| compound | space group | system | expt. | functional | remark | result |
|---|---|---|---|---|---|---|
| tetragonal CdCu2O2Se2Sr2 | I4/mmm, No. 139 | - | - | HSE06 | - | calculated minimum direct band gap 2.058 eV |
| Sr3Y2MoO9 | P-3m1 | - | - | r2SCAN | doubtful: two programs disagree under PBEsol | hole conductivity effective mass (directional harmonic mean) 1.341 m0 |
| rhombohedral GeMnN2 | R-3m, No. 166 | - | - | MN15-L | not the ground state | net magnetization 0.00 μB per atom |
| C7H9NO2S | P1 | - | - | SCAN+rVV10 | doubtful | conduction-band effective mass 1.80 m0 |
| trigonal ordered Cd0.75Mg0.25S0.25Se0.75 | P3m1, No. 156 | - | - | WC | - | formation energy -0.76 eV atom⁻¹ |
| Ca2GeS3 | C2/c | - | - | HSE06 | - | calculated minimum direct band gap 2.942 eV; median optical transition energy 5.579 eV |
| C6H5I2N | P212121 | +1% biaxial strain in the (010) plane | unstrained C6H5I2N (P212121): volume = 14.58 Å³/atom (200 K, diffraction) | rVV10 | - | mean atomic volume 14.2 Å3/atom |
| cubic CGaRu3 | Pm-3m, No. 221 | - | - | HSE06 | - | compression modulus 284 GPa |
| monoclinic Ba2GaInO5 | Cm, No. 8 | under biaxial strain of +1% in the (001) plane | - | SG4 | - | hole conductivity effective mass (directional harmonic mean) 4.443 m0; strain energy per atom 1.343 meV per atom; direction-averaged in-plane stress σip (positive for tension) 1.486 GPa |
| cubic HfSe2 | Pa-3, No. 205 | - | - | PET-OMat-S (machine-learned potential) | doubtful: it includes the strain energy of another functional's geometry | energy per atom referenced to the Pnma structure 51.60 meV per atom |
| zinc-blende CdS | F-43m, No. 216 | [110] axis strained by +3%, remaining dimensions unchanged | unstrained CdS (P63mc): hole mass = 0.8 m_e (density-of-states); unstrained CdS (sphalerite, F-43m): band gap = 2.42 eV (298 K) | HSE06 | - | calculated minimum direct band gap 1.973 eV; hole conductivity effective mass (directional harmonic mean) 0.390 m0; strain energy per atom 6.300 meV per atom; longitudinal stress in uniaxial tension (+) or compression (−) 2.612 GPa |
| orthorhombic MoTiV2 | Immm, No. 71 | - | - | PBEsol | - | transverse elastic wave velocity in the polycrystal 2.882 km/s; Debye temperature from elastic constants 397.7 K |